Computed values

[WC] zinc selenide (ZnSe), (110) surface slab, thickness of about 12 Å, with substitution of the outermost Se by S: calculated smallest direct gap = 1.507 eV
[HSE06@PBE] AlB3N3P (Cm): calculated smallest direct gap = 1.869 eV
[GGA-PBE] CaGa2As2 (R-3m), (11-20) surface, 8.1 Å film: calculated smallest direct gap = 0.249 eV
[HSE06@PBE] (110) cubic Li2S surface, 10.1 Å slab: calculated smallest direct gap = 4.396 eV
[HSEsol] magnesium zinc oxide (MgZnO2) (R3m), (11-20) slab, 4.9 Å slab: calculated smallest direct gap = 3.700 eV [measured: MgZnO2 (alloy, P63mc): band gap = 4.5 eV (film)]
[HSE06@PBE] Pb3SSeTe (P3m1), (11-20) surface, 4.3 Å film: calculated smallest direct gap = 2.093 eV
[RPBE] tungsten nitride (WN2) (P6_3/mmc): calculated smallest direct gap = 1.676 eV
[LDA] CdZnS2 (P3m1), (11-20) surface, 5.9 Å film: calculated smallest direct gap = 2.223 eV
[SCAN] (110) c-BP surface, 6.4 Å slab: calculated smallest direct gap = 1.774 eV [measured: BP (F-43m): smallest direct gap = 4.25 eV (film, photo- and electroreflectance)]
[GGA-PBEsol] gallium telluride (Ga2Te3) (R-3m), (11-20) slab, 8.1 Å slab: calculated smallest direct gap = 0.810 eV
[HSE06@PBE] tungsten molybdenum sulfide (WMoS4) (Pm), atomically thin sheet, 4 monolayers: calculated smallest direct gap = 2.050 eV [measured: bulk WMoS4 (alloy, P63/mmc): smallest direct gap = 1.85 eV (photoluminescence)]
[HSE] BN (P-6m2), sheet, 2 layers: calculated smallest direct gap = 5.926 eV [measured: BN (hexagonal layered, P63/mmc): smallest direct gap = 6.36 eV (film, 300 K, photocurrent excitation spectroscopy)]
[HSE] indium gallium arsenide (InGa4As5) (Imm2): calculated smallest direct gap = 0.704 eV [measured: Ga0.8In0.2As (alloy, F-43m): band gap = 1.13 eV (film, 300 K, direct, epitaxial single crystal on (100) GaAs, n = 1e17 to 1e18 cm-3, electroreflectance)]
[GGA-PBEsol] (110) Cd3Se2Te surface (Cmc2_1), 8.7 Å slab: calculated smallest direct gap = 1.524 eV
[LDA (VWN)] rock salt PbS: calculated smallest direct gap = 0.349 eV [measured: smallest direct gap = 0.41 eV (rocksalt, 300 K, direct)]
[HSE06@PBE] indium gallium aluminum nitride (InGaAlN3) (Cm), (010) slab, 14.7 Å slab: calculated smallest direct gap = 2.370 eV
[LDA (VWN)] PtS2 (P-3m1), sheet, 2 layers: calculated smallest direct gap = 1.128 eV
[GGA-PBE] (001) Al2SiO5 surface (Cmcm), 13.6 Å slab: calculated smallest direct gap = 4.808 eV [measured: bulk Al2SiO5 (Pnma): band gap = 9.1 eV (single crystal, XPS valence edge plus core-level electron energy loss onset)]
[r2SCAN+rVV10] GeBiSbTe4 (R3m), atomically thin sheet, 2 monolayers: calculated smallest direct gap = 0.749 eV [measured: bulk GeBiSbTe4 (trigonal, R-3m): band gap = 0.2 eV]
[HSE06@PBE] cadmium zinc telluride (Cd2ZnTe3) (Imm2), (010) slab, 6.7 Å slab: calculated smallest direct gap = 2.283 eV
[HSE06@PBE] lutetium yttrium oxide (LuYO3) (P3m1), (11-20) slab, 7.2 Å slab: calculated smallest direct gap = 4.467 eV
[PBE0@PBE] gallium aluminum phosphide (Ga2AlP3) (Imm2), (010) slab, 11.7 Å slab: calculated smallest direct gap = 3.187 eV
[GLLB-SC] (10-10) 2H-SiC surface (P6_3mc), 8.0 Å thick hydrogen-passivated film: calculated smallest direct gap = 5.042 eV [measured: bulk SiC (cubic, F-43m): smallest direct gap = 6.0 eV (300 K)]
[revPBE] GeSiO4 (P-421m), (100) surface, 8.7 Å film: calculated smallest direct gap = 2.842 eV